First-principles data

We ran PET-MAD-S 1.6 (machine-learned potential) on NbCrN [P4/nmm] (-0.5% biaxial strain in the (001) plane) and found that its volume is 11.1 Å³/atom. Experimentally, unstrained NbCrN (P4/nmm) has a volume of 11.36 Å³/atom (diffraction).
We ran WC on NiSi2Ta [P4/mmm] (remark: doubtful: it includes the strain energy of another functional's geometry) and found that its formation energy is -0.31 eV/atom.
When AsPSiZn [R3m] ((0001)-plane biaxial strain: -2%) is calculated with vdW-DF-cx, the volume is 20.2 Å³/atom.
We ran HSE06@PBE on a nanosheet of GeSb2Te4 (remark: doubtful) and found that its electron affinity is 3.90 eV.
When MoO3 [Pm-3m] (keeping the OsO3 lattice) is calculated with PET-MAD-S 1.6 (machine-learned potential), the bulk modulus is 256 GPa.
We ran GGA-PBE on Si2Ta [I4/mmm] (keeping the ZrSi2 lattice) and found that its mean distance to the nearest neighbour is 2.781 Å and its mean distance from the Ta site to its 10 nearest neighbours is 2.838 Å.
We ran GGA-PBE on BiLa2O6Ti [P4/mmm] (pressure: 5 GPa) and found that its density of states at the Fermi level is 0.545 states/eV per atom.
We ran r2SCAN meta-GGA on rock-salt LiCl [Fm-3m] and found that its melting point is 782.1 K. When LiCl (Fm-3m) is measured, the melting point is 620 °C.